As measured, unstrained PdTe (NiAs type, P63/mmc) has a band gap of 0 eV (a metal, no gap). With WC, we obtain for kotulskite (palladium monotelluride) in P63/mmc (-0.75% biaxial strain in the (0001) plane) a theoretical band gap of 0.00 eV.
Experiment gives unstrained CdTe (cubic, F-43m) a band gap of 1.45 eV. Calculations on zinc-blende CdTe in F-43m (+1.2% biaxial strain in the (001) plane) with HSE06@PBE yield a theoretical band gap of 1.36 eV.
Calculations on BaAu2 in P6/mmm with DFT (PBE) yield a theoretical band gap of 0.00 eV.
In the lab, unstrained BN (zincblende, F-43m) shows a band gap of 6.4 eV (300 K). With PBE0, we obtain for zinc-blende boron nitride (+0.5% biaxial strain in the (001) plane) a theoretical band gap of 6.49 eV.
In experiments on CaSe (Fm-3m), the band gap is 3.85 eV (NaCl structure, 2 K, indirect, X-Gamma). With vdW-DF-C09, we obtain for rock-salt CaSe in Fm-3m a theoretical band gap of 2.14 eV.
Calculations on KLaTe2 in R-3m with PBEsol+D3(BJ) yield a theoretical band gap of 1.55 eV.
With WC, we obtain for VC2 in P6/mmm (on the lattice of VB2) a theoretical band gap of 0.00 eV.
With DFT (PBE), we obtain for ScInGaN3 in P3m1 (+2.25% biaxial strain in the (0001) plane, other dimensions held) a theoretical band gap of 1.38 eV.
As measured, unstrained CaS (Fm-3m) has a band gap of 4.41 eV. Calculations on rock-salt calcium monosulfide (+1.5% biaxial strain in the (001) plane, other dimensions held) with GW (G0W0@PBE) yield a theoretical band gap of 4.12 eV.
Experiment gives unstrained Mg2Sn (Fm-3m) a band gap of 0.36 eV (indirect). With DFT (r2SCAN), we obtain for antifluorite Mg2Sn in Fm-3m (+2% biaxial strain in the (001) plane) a theoretical band gap of 0.00 eV.
Calculations on rock-salt scandium monoselenide (-0.75% uniaxial strain along [110]) with DFT (r2SCAN) yield a theoretical band gap of 0.00 eV.
With HSE06@PBE, we obtain for LiBGeO4 in I-4 (+1.6% biaxial strain in the (001) plane) a theoretical band gap of 6.62 eV.
Calculations on Ir3Si in Pm-3m with DFT (PBEsol) yield a theoretical band gap of 0.00 eV.
With DFT (r2SCAN), we obtain for ZrSiC2 in R3m a theoretical band gap of 1.28 eV.
Calculations on TiSi3C4 in P-4m2 with GW (G0W0@PBEsol) yield a theoretical band gap of 1.48 eV.
In experiments on BaMoO4 (I41/a), the optical gap is 4.5 eV (scheelite, powder, ball-milled 5 h at 500 rpm, crystallite size 24 nm, UV-Vis absorption). With DFT (LDA), we obtain for tetragonal barium molybdate(VI) a theoretical band gap of 4.05 eV.
With hybrid DFT (HSE06), we obtain for Al2BP3 in P3m1 (-2.4% biaxial strain in the (0001) plane) a theoretical band gap of 1.24 eV.
Measurements on unstrained GaP (F-43m) find a band gap of 2.26 eV (300 K). With PBE0@PBE, we obtain for zinc-blende gallium monophosphide (-2.25% biaxial strain in the (001) plane) a theoretical band gap of 2.64 eV.
Calculations on 2H-LiNbS2 (-1.5% uniaxial strain along [0001]) with GW (G0W0@PBE) yield a theoretical band gap of 1.05 eV.
Experiment gives BeS (F-43m) a band gap of 5.5 eV. With PBEsol+D3+SOC, we obtain for zinc-blende beryllium monosulfide in F-43m a theoretical band gap of 2.86 eV.
Experimentally, LiZnPS4 (I-4) has an optical gap of 3.38 eV (at an unstated temperature). With HSE06@PBE, we obtain for LiZnPS4 (lithium zinc thiophosphate) in I-4 a theoretical band gap of 3.81 eV.
Calculations on scheelite-type NaO4Re (on the lattice of NaO4I) with DFT (PBEsol) yield a theoretical band gap of 3.66 eV.
As measured, HGaO2 (α, orthorhombic, Pnma) has an optical gap of 5.27 eV (direct allowed, sol-gel film on quartz annealed at 300 C, UV-VIS absorption). Calculations on beta-HGaO2 with HSE06@PBE yield a theoretical band gap of 5.09 eV.
Calculations on YScGaN3 in P3m1 (-0.75% biaxial strain in the (0001) plane) with DFT (PBEsol) yield a theoretical band gap of 0.70 eV.
Calculations on BaZn in Pm-3m (on the lattice of BaHg) with DFT (PBEsol) yield a theoretical band gap of 0.00 eV.
With optB88-vdW, we obtain for La2PTe in P4/mmm a theoretical band gap of 0.00 eV.
In the lab, unstrained CaIr2 (C15, Fd-3m) shows a band gap of 0 eV (a metal, no gap). Calculations on CaIr2 in Fd-3m (on the lattice of SrIr2) with DFT (LDA) yield a theoretical band gap of 0.00 eV.
In experiments on AlN (wurtzite, P63mc) at ambient pressure, the band gap is 6.23 eV (direct). Calculations on wurtzite AlN in P63mc (at 20 GPa) with DFT (r2SCAN) yield a theoretical band gap of 5.40 eV.
With GW (G0W0@PBE), we obtain for AlB3N4 in P-43m (+2.25% shear strain between [110] and [001]) a theoretical band gap of 4.99 eV.
In the lab, AlP (F-43m) shows a band gap of 2.52 eV (zincblende, 300 K, indirect). With GW (G0W0@PBE), we obtain for zinc-blende AlP in F-43m a theoretical band gap of 2.31 eV.
As measured, FeSi (P213) has a band gap of 0.06 eV (cubic, single crystal, electrical resistivity). Calculations on epsilon-iron monosilicide with hybrid DFT (HSE06) (remark: doubtful: the step to a band edge, which was taken from another method's bands, may not hold here) yield a theoretical band gap of 1.41 eV.
Experiment gives unstrained SrCl2 (Fm-3m) a band gap of 7.5 eV (Cl K and L2). Calculations on cubic strontium dichloride (-1.5% uniaxial strain along [111]) with HSE06@PBE yield a theoretical band gap of 6.72 eV.